hcp cobalt, +1.6% biaxial strain in the (0001) plane, other dimensions held | PET-OMat-S (machine-learned potential) (remark: without LO-TO splitting) | highest phonon wavenumber at q = 0 (without LO–TO splitting): 254 cm-1
Ta6CAsN4 (space group Pm), +3% uniaxial strain along [100] | GGA-PBE | average volume per atom: 13 Å³/atom
CsCl-type rubidium chloride, -0.5% biaxial strain in the (110) plane | GLLB-SC | average electron effective mass: 0.41 m_e [experiment: unstrained RbCl (rock salt, Fm-3m): electron mass = 1.04 m_e (polaron mass)]
ZnSe (space group P6422) | LDA | average volume per atom: 19 Å³/atom [experiment: ZnSe (F-43m): volume = 22.76 Å³/atom (diffraction)]
SnSi3 (space group P-4m2) | GGA-PBEsol | bulk modulus B: 70 GPa
Cd₂SeTe (space group R3m, No. 160), -1% biaxial strain in the (0001) plane | HSE06@PBE | computed minimum vertical band gap: 0.771 eV
In₃Ga₂P₃As₂ (space group Imm2, No. 44), -0.5% biaxial strain in the (001) plane | rev-vdW-DF2 | computed minimum vertical band gap: 0.244 eV
HfTi₃Si₈ (space group Amm2, No. 38) | optB88-vdW | formation energy: -0.5 eV per atom
CsLiZnF₄ (space group P4/mmm, No. 123), at 2 GPa | r²SCAN | orientationally averaged effective hole mass (harmonic average): 1.593 m_e
Al₂AsSb (space group R3m, No. 160), +2% biaxial strain in the (11-20) plane, other dimensions held | GGA-PBE | avg. NN distance r_NN: 2.574 Å | shortest center-to-vertex distance in the As coordination polyhedron: 2.525 Å | longest As bond length in the first coordination shell: 2.605 Å
CrNbCSi (space group R3m, No. 160), -1.6% biaxial strain in the (0001) plane | r²SCAN | net spin moment: 0.5 μB per atom
lithium hexafluoroarsenate (space group R3̄, No. 148), +0.8% biaxial strain in the (0001) plane | r²SCAN (remark: doubtful: the pseudopotential, basis or grid may have caused an error) | density: 3.574 g/cm3
TaNb₂N₃ (space group P6̄m2, No. 187), +2.25% biaxial strain in the (0001) plane | PET-OMat-S (machine-learned potential) | average volume per atom: 11 Å³/atom
SnSi₅C₆ (space group P3m1, No. 156) | PBE+D3 | computed minimum vertical band gap: 2.538 eV
Ge₃Sb₄ (space group I4̄3d, No. 220) | GGA-PBEsol (remark: doubtful; without LO-TO splitting) | highest phonon wavenumber at q = 0 (without LO–TO splitting): 148 cm-1
TiAlN₂ (space group P3m1, No. 156) | GGA-PBE (remark: doubtful: it includes the strain energy of another functional's geometry) | formation energy: -1.5 eV per atom
SiSn (space group Cm) | r²SCAN | average volume per atom: 27 Å³/atom
Mn₃Co₃In₂ (space group P4̄m2, No. 115) | PET-OMat-S (machine-learned potential) | single-crystal elastic constant C44: 74.67 GPa
Li3Mn2Ni5O12 (space group C2) | PBE+U | unit cell dimension a: 4.938 Å | lattice constant b: 8.837 Å | lattice parameter c: 9.781 Å | lattice angle β of the conventional cell: 100.9 degrees
Sb₂WO₆ (space group Aea2, No. 41), +4.5% biaxial strain in the (010) plane, other dimensions held | HSE06@PBE | computed electronic band gap: 3.2 eV [experiment: Sb2WO6 (P-1): band gap = 2.38 eV (nanostructure, UV-vis absorption edge of a suspension)]
Ga4TeSeS2 (space group Cm) | r²SCAN | energy per atom referenced to the Fmm2 atomic arrangement: -3.535 meV atom⁻¹
Mo₂CuNiAl₈ (space group P4/mmm, No. 123), -1.2% biaxial strain in the (100) plane | r²SCAN | density of electronic states g(E) within roughly 0.4 eV on either side of the Fermi level: 0.184 states/eV per atom | strain energy: 3.401 meV atom⁻¹ | avg. in-plane stress (+ = tension): -2.670 GPa
Zr3Si5C8 (space group P-4) | MS2 | average volume per atom: 12 Å³/atom
LaPd₂P₂ (space group I4/mmm, No. 139) | revTPSS | density of electronic states g(E) within roughly 0.2 eV on either side of the Fermi level: 0.297 states/eV per atom
TaNbAsP (space group Pc, No. 7), +0.8% biaxial strain in the (010) plane | GGA-PBE | computed electronic band gap: 0.0 eV
SnGeSi₆ (space group P4̄2m, No. 111) | GFN1-xTB (tight binding) | average volume per atom: 23 Å³/atom
InAl3As4 (space group Cm) | GGA-PBEsol | shortest center-to-vertex distance in the In coordination polyhedron: 2.590 Å | longest In bond length in the first coordination shell: 2.625 Å
manganese diselenide (space group Pa3̄, No. 205), spins alternating (111) planes | GGA-PBE | net spin moment: 0.0 μB per atom [experiment: MnSe2 (P-3m1): saturation moment per atom = 1.3 μB (monolayer, film, approximate, MBE-grown on GaSe-seeded GaAs)]
stishovite (silica) (space group P4₂/mnm, No. 136), at 8 GPa | PBE+D3(BJ) | density: 4.322 g/cm3 | avg. NN distance r_NN: 1.760 Å | minimum Si–neighbor distance d_min: 1.760 Å [experiment: SiO2 (stishovite, P42/mnm) at ambient pressure: density = 4.3 g/cm³]
CdZnSn₂O₆ (space group R3, No. 146), R3 order with 100% unlike pairs | GGA-PBE | energy difference ΔE with respect to the R3 arrangement having 46% dissimilar-atom pairs: 12.78 meV atom⁻¹
hafnium nitride (space group F4̄3m, No. 216) | GGA-PBEsol (remark: doubtful: it includes the strain energy of another functional's geometry) | ΔE relative to the B1 phase: 342.2 meV atom⁻¹
Hf3TaC4 (space group Pm-3m) | r²SCAN | Voigt-Reuss-Hill Poisson ratio ν_VRH: 0.195 | longitudinal sound speed in the polycrystalline material: 6.522 km s⁻¹ | transverse elastic wave velocity in the polycrystal: 4.015 km s⁻¹ | Debye temperature derived from elastic moduli: 575.5 K